DFT results

Within EAM (force field), WCu<sub>8</sub> intermetallic (I4/mmm) (remark: doubtful: it relaxed to a cell whose proportions differ from the given one's by over 8%) is found to have a volume per atom of 13.1 A^3/atom.
BrF<sub>5</sub> (Cmc2<sub>1</sub>) was studied in PET-OMat-S+D3(BJ) (machine-learned potential) (remark: doubtful: it relaxed to a cell whose proportions differ from the given one's by over 8%), where its volume per atom equals 15.9 A^3/atom.
Within BLYP, tantalum niobium oxide (TaNbO<sub>5</sub>) (Pm) is found to have a volume per atom of 14.5 A^3/atom.
sodium zinc bromide (Na<sub>2</sub>ZnBr<sub>4</sub>) (Cmmm) (+1% biaxial strain in the (001) plane) was studied in DFT-HSE06, where its volume per atom equals 29.1 A^3/atom. When unstrained Na2ZnBr4 (Pnma) is measured, the volume is 29.81 Å³/atom (diffraction).
Within BEEF-vdW, Mn2Ge (P63/mmc) (no spin) is found to have a volume per atom of 12.0 A^3/atom.
beta′-MoO<sub>3</sub> (at 1.5 GPa) was studied in DFT-PBEsol, where its volume per atom equals 12.8 A^3/atom. Measurements on MoO3 (P21/c) at ambient pressure find a volume of 13.34 Å³/atom (diffraction).
ThCuPO (P4/nmm) (-1% biaxial strain in the (110) plane) was studied in GAM, where its volume per atom equals 15.4 A^3/atom.
CsCuF6 (R-3) was studied in DFT-PBEsol (remark: doubtful: two programs disagree under PBEsol), where its volume per atom equals 16.6 A^3/atom.
nickeline (NiAs) (+0.75% biaxial strain in the (0001) plane) was studied in DFT-r2SCAN, where its volume per atom equals 14.2 A^3/atom. Experiment gives unstrained NiAs (P63/mmc) a volume of 14.07 Å³/atom (diffraction).
Ba4PtPd (C2/m) was studied in DFT-PBEsol, where its volume per atom equals 42.8 A^3/atom.
Pd<sub>5</sub>In<sub>2</sub> intermetallic (Cccm) was studied in r2SCAN+rVV10, where its volume per atom equals 16.5 A^3/atom.
gold tin antimonide (AuSnSb) (P4/nmm) was studied in DFT-r2SCAN, where its volume per atom equals 25.9 A^3/atom.